Calculated properties

* In5GaNAs5 (P3m1): DFT-PBEsol mean atomic volume 25.4 Å3/atom
* NiCu (R-3m): AM05 N(E) within ~0.2 eV of EF 1.131 states/eV per atom, ⟨vF⟩ 2.708 10⁵ m/s, spin polarisation of the electronic states near the Fermi level -65.32 %, maximum atom-resolved spin moment 0.544 Bohr magnetons
* cubic B₄SbP₃ (P-43m): DFT-PBE (remark: doubtful) average electron effective mass 0.30 m_0
* orthorhombic Mo-Ir-Co-Ni compound MoIrCoNi (Pmmm), on the lattice of NbIrCoNi: DFT-PBEsol N(E) within ~0.2 eV of EF 1.145 states/eV per atom, ⟨vF⟩ 2.283 10⁵ m/s, maximum atom-resolved spin moment 0.000 Bohr magnetons
* zinc oxide, +1.5% biaxial strain in the (0001) plane: DFT-PBEsol lattice parameter along the a axis 3.280 Å, c-axis length 5.133 Å, density ρ 5.652 g/cm³, mean nearest-neighbour (NN) spacing 1.980 Å, d_min(O–first shell) 1.980 Å, largest O–ligand distance in the first coordination shell 1.987 Å [lab value: unstrained ZnO (wurtzite, P63mc): a = 3.25, c = 5.213 Å (298 K); unstrained ZnO (zincite, P63mc): density = 5.67 g/cm³]
* orthorhombic barium titanium tin oxide (Ba₃Ti₂SnO₉) (Pmm2), -0.8% uniaxial strain along [100]: DFT-PBE largest Sn–ligand distance in the first coordination shell 2.124 Å, ⟨ε⊥⟩ 0.257 %
* trigonal selenium, +2.4% biaxial strain in the (0001) plane: PBE+D3(BJ) (remark: doubtful) εs 20.7 [lab value: unstrained Se (hexagonal (grey, metallic), P3121): static permittivity = 8.5 (at 3.3 cm wavelength)]
* rhombohedral lithium orthotellurate (R-3): PET-OMAD-S (machine-learned potential) mean atomic volume 10.2 Å3/atom [lab value: volume = 9.69 Å³/atom (diffraction)]
* rhombohedral InBi₃S₃Se₃ (R3m), +1% biaxial strain in the (001) plane: DFT (LDA) reciprocal of the direction-averaged inverse hole effective mass 0.672 m_0
* tetragonal barium hafnium titanium oxide (Ba₃HfTi₂O₉) (P4/mmm): MACE-MPA-0 (machine-learned potential) lowest optical phonon frequency at Γ (imaginary shown as negative) -276.9 cm⁻¹
* cubic ordered In₀.₅Ga₀.₅ (Pm-3m): WC N(E) within ~0.2 eV of EF 0.407 states/eV per atom
* orthorhombic niobium tungsten molybdenum selenide (NbW₂MoSe₈) (Pmm2): PBE+D3(BJ) lattice parameter along the a axis 3.317 Å, lattice constant b 12.64 Å, c-axis length 5.747 Å, density ρ 8.190 g/cm³, mean nearest-neighbour (NN) spacing 2.540 Å, d_min(Mo–first shell) 2.536 Å